[PBE+D3(BJ)] GdOBr (gadolinium oxybromide) (#129), (001)-plane biaxial strain: -3%: strain perpendicular to the (001) plane = 5.608 %
[PET-MAD-S 1.6 (machine-learned potential)] ScN (scandium nitride) (#186), lattice fixed to that of InN: bulk modulus B_0 = 99 GPa [experiment: ScN (Fm-3m): bulk modulus = 221 GPa (powder, synchrotron XRD in a diamond anvil cell to 53.9 GPa)]
[RPBE] post-perovskite calcium iridate, (001)-plane biaxial strain: -1%: D(E) averaged from about 0.2 eV below to about 0.2 eV above E_F = 0.596 states/eV per atom, near-E_F spin polarization = -8.36 %, maximum site-projected spin moment = 0.301 Bohr magnetons
[DFT (PBEsol)] La2RuAlO6 (#148), -1% strain applied along the [0001] axis: D(E) averaged from about 0.2 eV below to about 0.2 eV above E_F = 0.446 states/eV per atom, near-E_F spin polarization = -88.37 %, maximum site-projected spin moment = 0.545 Bohr magnetons, E_strained − E_unstrained = 0.679 meV per atom, uniaxial stress (tension positive) = -1.846 GPa
[PBE+D3(BJ)] antiperovskite Ca3PbO (#221): ΔH_f = -1.65 eV atom⁻¹
[DFT (PBEsol)] Li2TaNbO6 (#5), (100)-plane biaxial strain: +1%: reciprocal of the direction-averaged inverse hole effective mass = 1.470 m_e, E_strained − E_unstrained = 0.631 meV per atom, mean in-plane stress (negative in compression) = 1.322 GPa
[r2SCAN meta-GGA] GaAl2InO6 (#146), under +0.75% shear between [1-100] and [0001] (remark: doubtful: the differences between the cells may be largely numerical noise or rounding): CBM effective mass = 0.32 m_e
[DFT (PBEsol)] ZrGe2 (zirconium digermanide) (#63): D(E) averaged from about 0.2 eV below to about 0.2 eV above E_F = 0.251 states/eV per atom
[DFT (PBE)] ordered W0.5Mo0.5 (#65): ΔH_f = 0.00 eV atom⁻¹
[DFT (PBEsol)] Mn3Co6Ga2Si (#139), (001)-plane biaxial strain: -1%: D(E) averaged from about 0.4 eV below to about 0.4 eV above E_F = 0.495 states/eV per atom, near-E_F spin polarization = 66.46 %, maximum site-projected spin moment = 2.792 Bohr magnetons, E_strained − E_unstrained = 1.848 meV per atom, mean in-plane stress (negative in compression) = -2.562 GPa
[DFT (PBE)] CaCd2P2 (#164), (0001)-plane biaxial strain: +2%: calculated band-gap energy = 0.78 eV [experiment: unstrained CaCd2P2 (P-3m1): band gap = 1.58 eV (powder, photoluminescence)]
[WC] CdGa2GeN4 (#82), (001)-plane biaxial strain: -0.75% (remark: doubtful): reciprocal of the direction-averaged inverse hole effective mass = 0.311 m_e